Calculated properties

r2SCAN gives Cu$_{3}$MgS$_{8}$ (C2/m) a volume of 17.1 Å³ per atom. r2SCAN predicts that Sr$_{2}$Ca$_{2}$SnS$_{5}$ (C2/m) has a volume of 25.4 Å³ per atom. r2SCAN gives iridium diphosphide (Pa$\bar{3}$) a volume of 15.4 Å³ per atom. r2SCAN+rVV10 predicts that CsCdSb (P2$_{1}$3) has a volume of 39.1 Å³ per atom. r2SCAN gives CdZnS2 (I-42d) (no spin) a volume of 22.3 Å³ per atom. PBEsol gives RaSrSb (I4/mmm) a volume of 40.8 Å³ per atom. rev-vdW-DF2 gives ThTe$_{2}$Br$_{2}$ (P$\bar{1}$) a volume of 36.1 Å³ per atom. r2SCAN+rVV10 predicts that Rb$_{2}$LiAlH$_{6}$ (P$\bar{3}$m1) has a volume of 14.2 Å³ per atom. r2SCAN predicts that NaHg$_{3}$ (P6$_{3}$/mmc) has a volume of 24.4 Å³ per atom. r2SCAN predicts that AcBi$_{2}$O$_{4}$Cl (P4/mmm) has a volume of 18.6 Å³ per atom. r2SCAN gives lanthanum trihydride (P6$_{3}$cm) a volume of 12.2 Å³ per atom. r2SCAN predicts that CaHgIn2 (Cmcm) has a volume of 26.0 Å³ per atom. r2SCAN predicts that Th$_{2}$(CN$_{2}$)N$_{2}$ (P6$_{3}$/mmc) has a volume of 16.4 Å³ per atom. r2SCAN+rVV10 predicts that Na$_{3}$MgP (P4/nmm) has a volume of 27.3 Å³ per atom. r2SCAN+rVV10 predicts that Ac$_{2}$PdSb$_{2}$Te$_{2}$ (P4mm) has a volume of 30.6 Å³ per atom. rev-vdW-DF2 predicts that Li$_{12}$Cu$_{5}$Cl$_{9}$ (Amm2) has a volume of 15.8 Å³ per atom. r2SCAN predicts that SbBO$_{3}$ (Cc) has a volume of 15.2 Å³ per atom. r2SCAN predicts that Ti2CoCu (P4/mmm) has a volume of 13.9 Å³ per atom. r2SCAN predicts that ErTl3 (Pm-3m) has a volume of 26.0 Å³ per atom. When it is measured, the volume is 25.32 Å³/atom (diffraction). r2SCAN gives chalcopyrite ZnSnAs2 (I-42d) a volume of 25.3 Å³ per atom. When ZnSnAs2 (I-42d) is measured, the volume is 25.04 Å³/atom (diffraction). HSE06+D3 predicts that antimony trifluoride (C2) has a volume of 18.0 Å³ per atom. In experiments on SbF3 (Ama2), the volume is 16.76 Å³/atom (diffraction). r2SCAN predicts that Mg$_{3}$Pd (Fm$\bar{3}$m) has a volume of 18.0 Å³ per atom. In the lab, Mg3Pd (P63cm) shows a volume of 19.39 Å³/atom (293 K, diffraction). r2SCAN+rVV10 gives cubic Laves phase LaPt$_{2}$ a volume of 19.7 Å³ per atom. Measurements on it find a volume of 19.58 Å³/atom (diffraction). r2SCAN predicts that PbBi2Nb2O9 (I4/mmm) has a volume of 13.5 Å³ per atom. As measured, it has a volume of 13.78 Å³/atom (diffraction). r2SCAN+rVV10 gives KLiO (P4/nmm) a volume of 12.7 Å³ per atom. optB86b-vdW gives Rb$_{2}$TlSn$_{3}$I$_{9}$ (P4/mmm) a volume of 46.3 Å³ per atom. r2SCAN gives NaBe$_{4}$TaO$_{7}$ (F$\bar{4}$3m) a volume of 8.8 Å³ per atom. r2SCAN+rVV10 predicts that defect chalcopyrite zinc indium telluride has a volume of 33.4 Å³ per atom. r2SCAN+D4 predicts that Pt$_{3}$P$_{2}$S$_{8}$ (P$\bar{3}$m1) has a volume of 24.0 Å³ per atom. r2SCAN gives BaSrBe$_{4}$P$_{4}$ (P4/mmm) a volume of 17.5 Å³ per atom. r2SCAN gives Hf$_{3}$ZrH$_{4}$ (Cmmm) a volume of 12.6 Å³ per atom. r2SCAN gives KB5C (Pmc21) a volume of 10.0 Å³ per atom.